DFT results

In experiments on Si (Fd-3m), the volume is 20.02 Å³/atom (300 K, diffraction). LDA gives β-tin Si [I41/amd] an average volume per atom of 14.8 Å^3/atom. PBE predicts that potassium platinum carbide (K2PtC2) [P-3m1] (+2% (0001) biaxial strain) (remark: doubtful) has a directional harmonic mean hole mass ⟨1/m_h*⟩⁻¹ of 0.494 mₑ. When MnPd (CuAuI type, P4/mmm) at ambient pressure is measured, the ordered moment is 4.4 μB (for Mn, 298 K, neutron diffraction). PBE predicts that MnPd intermetallic [C2/m] (at p = 6 GPa) has an electronic density of states near the Fermi level (within about 0.4 eV) of 0.751 states/eV per atom and a largest on-site spin moment of 3.458 Bohr magnetons. optB88-vdW gives a sheet of BiSb3Te6 an EA of 4.52 eV. PBE predicts that Al4B4Sb5As3 [P3m1] has an enthalpy of formation of 0.17 eV/atom. MACE-MPA-0 (machine-learned potential) predicts that Zn3PSb [Pmm2] (+2.4% (001) biaxial strain) has an average volume per atom of 22.2 Å^3/atom. r2SCAN gives a sheet of InCl (indium monochloride) an ionization potential of 5.61 eV. HSE06 predicts that tungsten molybdenum silicide (WMo2Si6) [C222] (uniaxial strain ∥ [010]: -4.5%) has a theoretical band gap of 0.51 eV.